First-principles data

1. KH2S3 (P1): HSE calculated bandgap 3.35 eV
2. AlZn7Cu16BiGe7S32 (P-42m, No. 111): B3LYP calculated bandgap 1.30 eV
3. SrSiAs2 (I-42d): HSE calculated bandgap 1.41 eV
4. ScGaTeO6 (P42nm): an optimally tuned hybrid with spin-orbit coupling calculated bandgap 4.65 eV
5. AlMnW8 (Cmmm, No. 65): r²SCAN calculated bandgap 0.00 eV
6. VDyO4 (I4_1/a, No. 88): HSE (remark: 4f levels left out) calculated bandgap 4.36 eV [observed: VDyO4 (I41/amd): optical gap = 3.72 eV (roughly, at an unstated temperature, by diffuse reflectance, on a polycrystal)]
7. HgNa2Te (Fm-3m, No. 225): G0W0 with spin-orbit coupling calculated bandgap 1.54 eV
8. LiTaIrGa (F-43m): evGW0 calculated bandgap 1.25 eV
9. GdBiV5O18P (P1, No. 1): HSE calculated bandgap 3.98 eV
10. TlSb3(N3)12 (P1): DD-RSH-CAM with spin-orbit coupling calculated bandgap 2.32 eV
11. AgRh2F7 (Imma): HSE calculated bandgap 1.63 eV
12. Zn4MgO5 (I-4m2, No. 119): HSE calculated bandgap 2.79 eV [observed: Zn0.8Mg0.2O (alloy, wurtzite, P63mc): optical gap = 3.75 eV (film, 300 K, nominal composition, Mg fraction 0.1725 by EDX, Tauc plot of absorption)]
13. Ti2Au2AgLiO6 (Cmcm, No. 63): HSE calculated bandgap 1.96 eV
14. PbTi8Si15O48 (P1): r2SCANh calculated bandgap 4.18 eV
15. Cu2SiS3 (C2, No. 5): HSE calculated bandgap 1.54 eV [observed: Cu2SiS3 (Cc): band gap = 2.56 eV (powder)]
16. GaInSb2 (Pmc2_1, No. 26): HSE calculated bandgap 0.43 eV [observed: Ga0.5In0.5Sb (alloy, F-43m): band gap = 0.34 eV]
17. FeNiCu2S4 (P-42m, No. 111): HSE calculated bandgap 0.44 eV
18. C40 NbGe2: GGA-PBEsol calculated bandgap 0.00 eV [observed: band gap = 0 eV (a metal, no gap)]
19. Al2PdNi (P4/mmm, No. 123): r²SCAN calculated bandgap 0.00 eV
20. cubic perovskite TaSrO3: r2SCAN+rVV10 calculated bandgap 0.00 eV
21. ZnCrO4 (Cmcm): HSE calculated bandgap 3.34 eV
22. Zn3SnC4N8 (C2, No. 5): HSE calculated bandgap 3.56 eV
23. TaLi3Se4 (C2/c, No. 15): r2SCAN+rVV10 calculated bandgap 1.34 eV
24. MgBe2SeS2 (Imm2): HSE calculated bandgap 3.09 eV